Computed values

formula  space group  system  functional  remark  result  observed
Ni8AgAu  No. 10  -  hybrid DFT (HSE06)  doubtful: the cell isn't fully relaxed  formation energy 0.0 eV/atom  -
alpha-V2O5  Pmmn  +4.5% uniaxial strain along [010]  DFT (r2SCAN)  without LO-TO splitting  highest-frequency Γ mode without LO–TO splitting 1029 cm⁻¹  unstrained V2O5 (layered V2O5 (PDF 41-1426), Pmmn): highest zone-centre phonon 996 cm⁻¹ (powder, operando Raman spectroscopy)
ZrAgPdAu  Pmmm  on the lattice of ZrRhPdAu  hybrid DFT (HSE06)  -  density of states within about 0.2 eV of the Fermi energy 0.838 states/eV per atom; Fermi-surface average of vF 3.298 10⁵ m/s  -
Ti2NbSi2  No. 127  uniaxial strain ∥ [110]: +1.5%  OFR2  -  density of states within about 0.2 eV of the Fermi energy 0.470 states/eV per atom; energy difference ΔE with respect to the unstrained lattice 2.812 meV/atom; uniaxial stress (+ tensile, − compressive) 4.060 GPa  -
Mg3Sc4Ti  No. 123  -  DFT-PBEsol  -  C33 74.64 GPa; C44 54.39 GPa; Poisson's ratio (Hill) 0.254; speed of sound (longitudinal, polycrystalline) 5.898 km/s; polycrystalline transverse sound velocity 3.386 km/s; elastic-constant Debye temperature TD 399.4 K  -
NbSi2  Cmcm  -1.2% biaxial strain in the (001) plane  DFT-PBEsol  -  lowest optical phonon frequency at Γ (imaginary shown as negative) 88.53 cm⁻¹  -
MgYZn2Ga  I-4m2  on the lattice of MgYZn2Pb  HSEsol  -  lowest optical phonon frequency at Γ (imaginary shown as negative) 67.69 cm⁻¹  -
Sr3MgN  No. 221  -  DFT-PBEsol  -  formation energy -0.3 eV/atom  -
TaMoSi  Ima2  -  DFT-PBEsol  -  density of states within about 0.2 eV of the Fermi energy 0.787 states/eV per atom; shear modulus (VRH average) 119.2 GPa; VRH-averaged elastic modulus E 306.8 GPa; orientationally averaged unscreened plasma frequency 3.818 eV; mean ρ0 × λ over crystal directions 11.49 10⁻¹⁶ Ω m²; Poisson's ratio (Hill) 0.287  -
ordered PbSnS1.5Te0.5  No. 47  -  optB86b-vdW  -  average volume per atom 27 Å³/atom  -
HfTi2C  Cmmm  on the lattice of HfTi2O  DFT-PBEsol  -  density of states within about 0.2 eV of the Fermi energy 0.834 states/eV per atom; Fermi-surface average of vF 2.919 10⁵ m/s  -
full-Heusler MnCo2Si  -  under biaxial strain of +4.5% in the (110) plane  r2SCAN+SOC  -  density of states within about 0.2 eV of the Fermi energy 0.314 states/eV per atom; maximum local spin moment 3.268 μB; magnitude of the largest atomic orbital magnetic moment 0.020 μB  unstrained MnCo2Si (Heusler, Fm-3m): ordered moment 3.57 μB (for Mn)
Ba2TeH2  No. 164  under 8 GPa pressure  DFT-PBEsol  without LO-TO splitting  highest-frequency Γ mode without LO–TO splitting 846 cm⁻¹  -
HfRuPdGa  No. 119  -  TM  -  formation energy -0.7 eV/atom  -
InGa2PAs2  No. 119  -  DFT (r2SCAN)  -  average volume per atom 24 Å³/atom  -
Ni4Sn5Ge3  P-43m  -  AM05  -  formation energy -0.2 eV/atom  -
IrRuGe4  P4/mmm  -  BLYP  -  density of states within about 0.2 eV of the Fermi energy 0.698 states/eV per atom  -
Cu2As  Fm-3m  -  HSE12  -  lowest optical phonon frequency at Γ (imaginary shown as negative) 123.9 cm⁻¹  -
Ca3SnS4  No. 123  -  DFT (r2SCAN)  -  formation energy -2.0 eV/atom  -
W3Se2Te4  No. 156  -  hybrid DFT (HSE06)  -  calculated electronic band gap 0.7 eV  -
CuAl  No. 67  -  hybrid DFT (HSE06)  -  average volume per atom 14 Å³/atom  CuAl (C2/m): volume 14.03 Å³/atom (diffraction)
rutile SnO2  P42/mnm  -3% biaxial strain in the (110) plane  hybrid DFT (HSE06)  -  calculated electronic band gap 3.4 eV  SnO2 (P42/mnm): band gap 3.5 eV (n-type electrode)
Mn2CuGe  No. 123  -  DFT (r2SCAN)  without LO-TO splitting  highest-frequency Γ mode without LO–TO splitting 288 cm⁻¹  -
Ca2LiO2Br  No. 166  -  DFT-PBEsol  -  elastic-constant Debye temperature TD 338.7 K  -